Calculated properties

According to MACE-MPA-0+D3(BJ) (machine-learned potential), HP1-silicon(IV) sulfide ([001] axis strained uniaxially by -1.2%) has an atomic volume of 23.1 Å^3/atom. When unstrained SiS2 (I-42d) is measured, the volume is 21.34 Å³/atom (diffraction).

At the MACE-MPA-0 (machine-learned potential) level, Cu7Ti2 [C2/m, No. 12] (remark: without LO-TO splitting) shows an ω_max(Γ) of 345 cm⁻¹.

According to PET-OMAD-S+D3(BJ) (machine-learned potential), C18H14N2S4 [P21/c, No. 14] ((100) plane strained biaxially by +1%) has an atomic volume of 10.7 Å^3/atom. When unstrained C18H14N2S4 (P21/c) is measured, the volume is 11.28 Å³/atom (295 K, diffraction).

At the rev-vdW-DF2 level, GeP2O6F2 [P-3, No. 147] (in the unit cell of SnP2O6F2) (remark: doubtful) shows a hole eff. mass (directional harmonic avg.) of 3.366 m0.

According to EAM (force field), Pd4Ni3Co [R3m, No. 160] has an incompressibility of 165 GPa.

According to r²SCAN, Hf4Se3S [C2] has a Voigt–Reuss–Hill shear modulus of 86.95 GPa, an isotropic Young's modulus in the Voigt–Reuss–Hill (VRH) scheme of 216.8 GPa, a Voigt-Reuss-Hill Poisson ratio ν_VRH of 0.246, a longitudinal wave speed c_L in a polycrystal of 4.880 km s⁻¹, a v_t (polycrystal) of 2.830 km s⁻¹ and a θ_D from the mean sound velocity of 351.7 K.

At the r²SCAN level, LaYO3 (lanthanum yttriate) [R-3, No. 148] ((11-20) plane strained biaxially by +0.75%) shows a computed E_gap of 4.52 eV.

According to PBEsol, VAu2 [Cmcm] (-1.5% biaxial strain in the (001) plane, other dimensions held) has a highest spin moment of any atom of 1.766 μ_B and an average in-plane stress (tensile positive) of -6.977 GPa.